Calculated properties

* sodium bromate (space group P213, #198): SCAN longitudinal acoustic velocity (vL) 4.32 km/s, shear-wave speed 2.48 km/s, Debye temperature 335 K; vs experiment: longitudinal speed of sound = 3.954 km/s (cubic, single crystal, 298 K, Hill average of single-crystal constants, adiabatic, ultrasonic pulse), transverse speed of sound = 2.235 km/s (cubic, single crystal, 298 K, Hill average of single-crystal constants, adiabatic, ultrasonic pulse), Debye temperature = 247 K
* alpha-GeTe (space group R3m): B3LYP (remark: it relaxed far from the starting structure) mean atomic volume 69 Å³/atom; vs experiment: GeTe (Fm-3m): volume = 26.81 Å³/atom (diffraction)
* germanium: BLYP longitudinal acoustic velocity (vL) 4.61 km/s, shear-wave speed 2.92 km/s, Debye temperature 323 K; vs experiment: longitudinal speed of sound = 5400 m/s (low frequency), transverse speed of sound = 3.1 km/s (293 K), Debye temperature = 366 K (calorimetric, low-temperature limit)
* ceria (cerium(IV) oxide) (space group Fm-3m, #225): HSE06 cell length a 5.394 angstrom; vs experiment: a = 5.413 Å (fluorite, powder, XRD)
* benitoite-type BaTiSi3O9: rVV10 cell length a 6.701 angstrom, c-axis lattice parameter 9.880 angstrom; vs experiment: a = 6.641, c = 9.76 Å (benitoite)
* zinc chromite (space group Fd-3m, #227): revPBE isotropic shear modulus 65.6 GPa, effective isotropic Young modulus Y 174 GPa, effective isotropic Poisson ratio 0.325, elastic modulus C11 238 GPa, elastic modulus C12 130 GPa, elastic modulus C13 130 GPa
* boron subphosphide (space group R-3m, #166): revTPSS longitudinal acoustic velocity (vL) 13.3 km/s, shear-wave speed 8.57 km/s, Debye temperature 1363 K; vs experiment: Debye temperature = 1160 K (boron carbide type, from elastic constants, sound velocities)
* gadolinium ferrite perovskite: revPBE+D3 electronic part of the relative permittivity (εel) 11.1
* rock-salt PbSe (space group Fm-3m): revPBE (remark: of the electrons alone, at long wavelengths) refractive index 4.30, birefringence magnitude 0.000; vs experiment: refractive index = 4.54 (NaCl-type, at 6000 nm)
* triclinic copper(II) tungstate: PBEsol (remark: in its own antiferromagnetic order) magnetic moment per atom 0.0 μ_B/atom
* cadmium(II) telluride: MS2 elastic modulus C33 51.5 GPa, elastic modulus C44 19.6 GPa, elastic modulus C66 19.6 GPa; vs experiment: C44 = 19.9 GPa (cubic, single crystal)
* L21 Mn2VGa: vdW-DF-cx mean atomic volume 12 Å³/atom; vs experiment: volume = 14.15 Å³/atom (diffraction)
* rock-salt europium monosulfide (space group Fm-3m, #225): r2SCAN bulk modulus B 56 GPa; vs experiment: bulk modulus = 61.5 GPa (NaCl-type (B1), X-ray diffraction under pressure)
* wurtzite BeO (space group P63mc): PBEsol cell length a 2.697 angstrom, c-axis lattice parameter 4.379 angstrom; vs experiment: a = 2.7, c = 4.38 Å (wurtzite)
* cementite (triiron carbide): vdW-DF3-opt2 magnetic moment per atom 1.3 μ_B/atom; vs experiment: saturation moment per atom = 1.2 μB (cementite, 291 K, average per Fe atom at 18 C)
* zircon-type terbium orthovanadate: MS2 formation energy -3.1 eV per atom